[DFT-LDA] TiCu [Pmma] (remark: doubtful: it relaxed to a cell whose proportions differ from the given one's by over 8%): lowest optical phonon at the zone centre (negative if imaginary) = 105.4 cm⁻¹
[SCAN+rVV10] L12 Mn3Ge [Pm-3m], +1.2% uniaxial strain along [001]: density of states within about 0.2 eV of the Fermi level = 0.746 states/eV per atom, mean Fermi velocity = 1.549 10⁵ m/s, spin polarisation near the Fermi level = -72.41 %, largest spin moment on one atom = 2.337 μB; vs expt.: unstrained Mn3Ge (Pm-3m): ordered moment = 0.87 μB (powder, for Mn, saturation magnetisation per Mn)
[MACE-MPA-0 (machine-learned potential)] Ba₂MgRh [R3m]: formation energy = -0.21 eV per atom
[AM05] Rb₂K₃AgO₂Te [Pmm2]: volume = 31.8 Å³ per atom
[rev-vdW-DF2] NaAg4Cl5 [I4/mmm] (remark: doubtful: it includes the strain energy of another functional's geometry): formation energy = -0.81 eV per atom
[DFT-LDA] SrMg₂InZn [I4mm]: density of states within about 0.2 eV of the Fermi level = 0.609 states/eV per atom
[HSE06 hybrid DFT] Ti₆AgAl [P6̄m2] (remark: doubtful: the average over energy may be far from the value at the Fermi level itself, and can even change the other way): density of states within about 0.2 eV of the Fermi level = 0.998 states/eV per atom
[r²SCAN+D3(BJ)] LaHCl₂ [R3m]: electron effective mass = 3.42 electron masses
[PET-OMat-S (machine-learned potential)] Mo₂Cr₃Fe [R3̄m], +3% strain applied along the [112̄0] axis (remark: without LO-TO splitting): highest zone-center phonon = 366 cm⁻¹
[r2SCAN meta-GGA] PrAuPb [P6₃mc] (remark: doubtful: the cell isn't fully relaxed): volume = 27.0 Å³ per atom
[GGA-PBEsol] NaAlSeS [C2]: volume = 22.8 Å³ per atom
[r2SCAN meta-GGA] Li₅PO [P4/mmm] (remark: doubtful: two programs disagree under PBEsol): lowest optical phonon at the zone centre (negative if imaginary) = 110.3 cm⁻¹